Simulation summary

| formula | space group | case | experiment | method | remark | result |
|---|---|---|---|---|---|---|
| Sr2HfTiO6 | Amm2 | - | - | DFT (LDA) | doubtful: it includes the strain energy of another functional's geometry | energy of formation -3.58 eV per atom |
| rutile (TiO$_2$) | - | P = 4.5 GPa | TiO2 (anatase, I41/amd) at ambient pressure: electron mass = 1 m_e (single crystal) | DFT-PBE | doubtful | mean electron mass 0.87 electron masses |
| ScAl$_3$C$_3$ | #194 | - | - | PET-OMAD-S (machine-learned potential) | - | lowest optical phonon at the zone centre (negative if imaginary) 83.66 cm⁻¹ |
| ordered Hg$_{0.25}$Mg$_{0.75}$S$_{0.5}$Se$_{0.5}$ | #156 | - | - | DFT (r2SCAN) | - | lowest optical phonon at the zone centre (negative if imaginary) 29.10 cm⁻¹ |
| NaAlGe | #216 | - | - | DFT-PBEsol | - | density 3.228 g/cm³; mean distance to the nearest neighbour 2.736 Å; lattice constant a 6.318 Å; mean distance from the Na site to its 4 nearest neighbours 2.736 Å |
| GaS | - | sheet | - | hybrid DFT (HSE06) | - | electron affinity 3.48 eV |
| ordered WSe$_{1.25}$Te$_{0.75}$ | #156 | - | - | DFT-PBE | doubtful: the gap is so narrow that the bands may be crossed or inverted | computed smallest direct gap 0.548 eV |
| CuCo$_3$PtNi$_3$ | #115 | - | - | DFT-PBEsol | - | net moment 0.90 μB per atom |
| PdTe$_2$ | #164 | - | volume = 23.90 Å³/atom (113 K, diffraction) | DFT (LDA) | - | volume 23.2 Å³ per atom |
| ordered Ga$_{1.5}$Al$_{0.5}$NAs | #35 | biaxially strained by -2% in the (001) plane | - | MACE-MPA-0 (machine-learned potential) | doubtful: it relaxed to a cell whose proportions differ from the given one's by over 8% | energy relative to the unstrained cell 3.363 meV/atom; mean in-plane stress, positive in tension -1.637 GPa |
| ordered Ge$_{0.5}$Sn$_{0.5}$S$_{0.5}$Te$_{0.5}$ | #123 | - | - | DFT (LDA) | - | volume 24.6 Å³ per atom |
| ordered In$_{0.75}$Ga$_{0.25}$Se$_{0.75}$S$_{0.25}$ | #156 | biaxially strained by -2% in the (0001) plane | - | rVV10 | - | computed band gap 0.41 eV |
| AuBe5-type ZrNi$_5$ | - | biaxially strained by +2.4% in the (111) plane | - | EAM (force field) | - | volume 12.5 Å³ per atom |
| Th$_2$Al | #140 | - | - | DFT (r2SCAN) | without LO-TO splitting | top optical phonon 260 cm⁻¹ |
| Mo3ReS4Se4 | #187 | biaxial ε∥ = +1%, (0001) plane | - | PBE+D3(BJ) | - | net moment 0.04 μB per atom |
| HfNb2N3 | P4/mmm | - | - | AM05 | - | energy of formation -1.54 eV per atom |